DFT results

ordered KNaSe0.5Te0.5 in P4mm, tetragonal was studied in r2SCAN+D3(BJ), where its formation energy equals -1.27 eV per atom.
Within PET-OMat-S (machine-learned potential), La2NiSn3 in Pmm2 is found to have a formation energy of -0.62 eV per atom.
ordered In0.4Ga0.6P0.8Sb0.2 in R3m, rhombohedral (+0.8% biaxial strain in the (0001) plane) was studied in HSE06, where its V/N equals 24.4 Å^3/atom.
Within PBEsol, In4AlP4Bi in Imm2 is found to have a V/N of 26.4 Å^3/atom.
Within HSE06, BaSr5SSe3Te2 in Cm, monoclinic is found to have a calculated VBM–CBM gap of 2.61 eV.
Experiment gives unstrained ScVO4 (I41/amd) a volume of 11.79 Å³/atom (296 K, diffraction). scheelite scandium vanadate (-1.5% biaxial strain in the (001) plane) was studied in SG4, where its V/N equals 10.2 Å^3/atom.
As measured, H4NBr (P4/nmm) has a volume of 11.70 Å³/atom (diffraction). gamma-H4NBr was studied in HSE06+D3, where its V/N equals 11.2 Å^3/atom.
Within BEEF-vdW, ScPt2Ga in I-4m2, tetragonal is found to have a calculated VBM–CBM gap of 0.00 eV.